Computed values

monoclinic Ga$_3$InAs$_3$Sb (space group Cm) / MACE-MPA-0 (machine-learned potential) / formation enthalpy -0.24 eV per atom
sinoite (disilicon dinitride oxide), Sb$_{\mathrm{Si}}$, 1 in every 12 substituted / LAK / net spin magnetic moment per cell 1 Bohr magnetons / maximum atom-resolved spin moment 0.225 Bohr magnetons
tetragonal ZnCaF$_4$ (space group P4/mmm) / DFT (r2SCAN) / volume per atom 11.8 Å3/atom [measured: ZnCaF4 (I41/a): volume = 13.00 Å³/atom (diffraction)]
monoclinic Zn$_4$MgTe$_5$ (space group Cm), neutral V$_{\mathrm{Te}}$ (site 4 of 5), pure-element reservoirs, 30-atom supercell / DFT (PBE) (remark: doubtful: it includes the strain energy of another functional's geometry) / energy of formation 2.69 eV